{"compound": "cubic InB₃N₄", "space_group": "P4̄3m", "system": "-0.75% biaxial strain in the (001) plane", "method": "HSE06@PBE", "calculated smallest direct gap [eV]": 4.649}
{"compound": "tetragonal ZnCa₂N₂", "space_group": "I4/mmm", "system": "at 4 GPa", "method": "HSEsol", "calculated smallest direct gap [eV]": 2.008, "measured": "ZnCa2N2 (crystalline ZnCa2N2, I4/mmm) at ambient pressure: smallest direct gap 1.9 eV (powder)"}
{"compound": "hexagonal SiSn", "space_group": "P6₃mc", "system": "+1.5% biaxial strain in the (0001) plane", "method": "PBE0", "calculated smallest direct gap [eV]": 1.240}
{"compound": "wurtzite BP", "space_group": "P6₃mc", "system": "at 3 GPa", "method": "r2SCAN+rVV10", "calculated smallest direct gap [eV]": 2.934, "measured": "BP (F-43m): smallest direct gap 4.25 eV (film, photo- and electroreflectance)"}
{"compound": "rock-salt BaS", "system": "at 1.5 GPa", "method": "PBEsol+SOC", "calculated smallest direct gap [eV]": 1.953, "measured": "BaS (NaCl structure, Fm-3m) at ambient pressure: smallest direct gap 3.94 eV (2 K, at X)"}
{"compound": "rock-salt BaTe", "space_group": "Fm3̄m", "system": "+2% biaxial strain in the (001) plane, other dimensions held", "method": "HSEsol", "calculated smallest direct gap [eV]": 2.660}
{"compound": "rutile MgF₂", "method": "HSE06@PBE", "calculated smallest direct gap [eV]": 9.288, "measured": "band gap 12.4 eV (reflectance)"}
{"compound": "tetragonal PdK₂Br₄", "space_group": "P4/mmm", "system": "+1% uniaxial strain along [001]", "method": "PBEsol0", "calculated smallest direct gap [eV]": 3.202, "measured": "unstrained PdK2Br4 (P4/mmm): optical gap 1.82 eV (single crystal, 8 K, optical absorption)"}
{"compound": "tetragonal AlGa₂P₂As", "space_group": "I4̄m2", "method": "PBEsol", "calculated smallest direct gap [eV]": 1.346}
{"compound": "zinc-blende BeS", "space_group": "F4̄3m", "system": "+0.5% uniaxial strain along [110]", "method": "GW (G₀W₀@LDA)", "calculated smallest direct gap [eV]": 7.305}
{"compound": "α-BeSO₄", "system": "+1.2% biaxial strain in the (001) plane", "method": "HSE06@PBE", "calculated smallest direct gap [eV]": 9.133}
{"compound": "sphalerite ZnSe", "system": "at 1 GPa", "method": "B3PW91", "calculated smallest direct gap [eV]": 2.624, "measured": "ZnSe (F-43m) at ambient pressure: band gap 2.6 eV (0 K)"}
{"compound": "parascandolaite (MgKF₃)", "system": "at 3 GPa", "method": "GW (G₀W₀@PBE)", "calculated smallest direct gap [eV]": 12.05}
{"compound": "tetragonal AlBAs₂", "space_group": "P4̄m2", "system": "-1% biaxial strain in the (001) plane", "method": "PBEsol", "calculated smallest direct gap [eV]": 0.589}
{"compound": "defect chalcopyrite Ga₂HgS₄", "space_group": "I4̄", "method": "PBEsol", "calculated smallest direct gap [eV]": 1.621, "measured": "smallest direct gap 2.84 eV (thiogallate, 300 K, optical)"}
{"compound": "antifluorite K₂S", "system": "+2% uniaxial strain along [111]", "method": "GW (G₀W₀@LDA)", "calculated smallest direct gap [eV]": 4.269}